Crystal, Symmetry, System, Method, Remark, Volume [Å³ per atom], expt.
MgNb2O6, P-421m, -, SevenNet-0 (machine-learned potential), -, 12.1, MgNb2O6 (Pbcn): volume 11.31 Å³/atom (diffraction)
TiSi2O6, C222, -2% biaxial strain in the (001) plane, PBEsol, -, 15.5, -
Al2AsSb, R3m, +2% uniaxial strain along [11-20], optB88-vdW, -, 27.2, -
ordered Ga0.5In0.5As, C2/m, -, PET-OMAD-S (machine-learned potential), -, 20.6, -
Co2Nb, Fd-3m, -, r2SCAN, -, 12.4, volume 12.95 Å³/atom (diffraction)
La4Ni3O8, I4/mmm, +1% biaxial strain in the (100) plane, MACE-MPA-0 (machine-learned potential), -, 14.6, unstrained La4Ni3O8 (I4/mmm): volume 13.72 Å³/atom (diffraction)
Ti2HfMg, Pmm2, at 8 GPa, PBEsol, -, 17.5, -
ReMo3S6Se2, P3m1, +4.5% biaxial strain in the (0001) plane, PBE+D3(BJ), -, 18.8, -
ZrCoBi, F-43m, +3% biaxial strain in the (110) plane, PBE, -, 20.7, -
manganese nickel nitride, Pm-3m, -, SCAN, doubtful, 11.6, volume 11.74 Å³/atom (diffraction)
Sb3InO4Se2, Amm2, -, PBEsol, -, 16.6, -
β-diplatinum silicide, -, -4.5% biaxial strain in the (0001) plane, PBEsol, -, 14.1, unstrained Pt2Si (I4/mmm): volume 15.49 Å³/atom (diffraction)